Calculated properties

## Al1 Ga3 O6 (No. 8), -1.5% (001) biaxial strain, out-of-plane dimension fixed
GFN1-xTB (tight binding) results
energy relative to the unstrained cell: 4.665 meV/atom
mean in-plane stress, positive in tension: -4.655 GPa

## A15 Ta3Au (No. 223)
PBE results
lowest optical phonon at the zone centre (negative if imaginary): 71.80 cm⁻¹

## La1 Na1 O6 Sn2 (No. 225)
PBEsol results
theoretical band gap: 1.20 eV

## CuAu-ordered Ga2PAs, in the unit cell of Al2PAs
HSE06 results
theoretical band gap: 1.53 eV
experimental value: unstrained Ga2PAs (alloy, F-43m): band gap 2.0 eV (300 K)

## Hf1 Zr1 (No. 187)
PBE results
density of states within about 0.2 eV of the Fermi level: 0.909 states/eV per atom
shear modulus (Hill average): 45.99 GPa
Young's modulus (Hill average): 119.8 GPa
energy relative to the CuPt type structure: -60.43 meV/atom
Poisson's ratio (Hill average): 0.302
longitudinal speed of sound in a polycrystal: 4.082 km/s

## Au2 Ga2 S1 Se3 (No. 156)
rev-vdW-DF2 results
density of states within about 0.2 eV of the Fermi level: 0.348 states/eV per atom

## HgMg2S2Se (Imm2)
PW91 results
volume: 26.0 Å³/atom

## Mo1 Ru1 (No. 187), -3.6% isotropic strain within the (0001) plane
r2SCAN results
remark: without LO-TO splitting
highest zone-center phonon: 145 cm-1

## O3 Ti1 V1 (No. 161)
r2SCAN results
magnetic moment: 0.00 μB/atom

## C1 Hf2 O6 (No. 5)
PBEsol results
formation energy: -2.59 eV/atom

## Ba1 Sn1 Te2 (No. 166)
HSE06@PBE results
theoretical smallest direct gap: 1.735 eV

## C4 Si3 Sn1 (No. 215), uniaxially strained by -0.5% along [111]
PET-MAD-S 1.6 (machine-learned potential) results
lowest optical phonon at the zone centre (negative if imaginary): 232.2 cm⁻¹